DFT results

## hexagonal BaSr₂Y₆O₁₂ (P6̄)
DFT-r2SCAN results
powder SHG coefficient: 0.17 pm/V
largest second-harmonic generation d coefficient for all-parallel polarisations: 0.25 pm/V
Miller coefficient: 0.007 pm/V

## trigonal ScCrTeO₆ (P3̄1c)
r2SCAN+U results
rms displacement of O along c at 298 K: 0.072 Å
298 K rms displacement ⟨u_⊥c²⟩^(1/2) of oxygen atoms: 0.068 Å

## monoclinic SrHg₂O₂Cl₂ (P2₁/c)
DFT-r2SCAN results
rms displacement of O along the a axis at 298 K: 0.106 Å
rms displacement of O along the b axis at 298 K: 0.116 Å
rms displacement of O along c at 298 K: 0.112 Å
rms displacement of Cl along the a axis at 298 K: 0.135 Å
rms displacement of Cl along the b axis at 298 K: 0.133 Å
rms displacement of Cl along c at 298 K: 0.127 Å

## Y3NiPt2Zn3 (P-62m)
DFT-r2SCAN results
ħω_ph at 50% of cumulative ρ(77 K): 11 meV

## cubic PdP₃ (Im3̄)
DFT-r2SCAN results
ħω_max: 57 meV

## orthorhombic CsSm₂CuSe₄ (Cmcm), T/K = 300
r2SCAN+rVV10 results
lattice thermal conductivity (k_L): 2.1 W m⁻¹ K⁻¹
κ_lat without phonon-isotope scattering: 2.2 W m⁻¹ K⁻¹
κ_L at 100 nm grain size: 1.5 W m⁻¹ K⁻¹
thermal diffusivity due to phonons: 1.5 mm²/s
C_V per unit volume: 1.44 MJ/(m³ K)
anharmonic phonon line width in % of frequency (heat-capacity-weighted average): 2.2

## KCuPO4 (Cmce)
DFT-r2SCAN results
mean atomic volume: 15 Å³ per atom
experimental value: KCuPO4 (P21): volume = 14.19 Å³/atom (diffraction)

## tetragonal MgHg₂Cd₂Te₅ (I4̄m2)
r2SCAN and r2SCAN+rVV10 results
high-frequency relative permittivity: 8.81
lattice contribution to the static dielectric constant: 4.52
refr. index: 2.97
refractive index anisotropy (Δn): 0.140
normal-incidence reflectivity from ε_∞: 0.246
α_el: 59.3 Å³ per formula unit

## triclinic Sr₃Si₂B₆O₁₆ (P1̄), T/K = 300
DFT-r2SCAN results
median v_g of heat-carrying phonons along the direction of lowest κ: 2.2 km/s
median phonon scattering time for heat-carrying modes in the direction of poorest heat conduction: 9.8 ps

## LiZnPS4 (I-4)
DFT-r2SCAN results
ω_max: 585 cm-1
frequency of the highest longitudinal optical (LO) mode at the Γ point: 585 cm-1
average phonon frequency: 270 cm-1
Debye characteristic temperature from the first moment of the phonon spectrum: 517 K
maximum phonon gap: 77 cm-1
ZPE: 50.2 meV atom⁻¹

## YOF (Pnma), at 600 K
DFT-r2SCAN results
median mean free path of heat-carrying phonons: 5.6 nm
median group velocity of heat-carrying phonons: 3.1 km/s
median lifetime of the phonons responsible for heat conduction: 2.0 ps

## monoclinic Tb₃Si₂O₆Cl₅ (C2/m)
DFT-HSE06 results
high-frequency relative permittivity: 2.94
refr. index: 1.71
refractive index anisotropy (Δn): 0.046
normal-incidence reflectivity from ε_∞: 0.069
α_el: 29.3 Å³ per formula unit

## monoclinic CuNb₂O₆ (C2)
DFT-r2SCAN results
remark: without LO-TO splitting
highest Γ-point phonon frequency: 864 cm-1

## orthorhombic BaSrMnS₃ (Pnma)
r2SCAN+rVV10 results
average self-force constant of Ba: 89 N/m
average self-force constant of Sr: 71 N/m
average self-force constant of Mn: 113 N/m
average self-force constant of S: 91 N/m

## cubic perovskite CsSrF₃
DFT-r2SCAN results
mean atomic volume: 22 Å³ per atom

## tetragonal Ca₂OTe (P4/nmm), T/K = 600
DFT-r2SCAN results
phonon thermal conductivity along the a axis: 2.7 W m⁻¹ K⁻¹
b-direction phonon thermal conductivity k_ph: 2.7 W m⁻¹ K⁻¹
lattice part of the thermal conductivity along c: 2.0 W m⁻¹ K⁻¹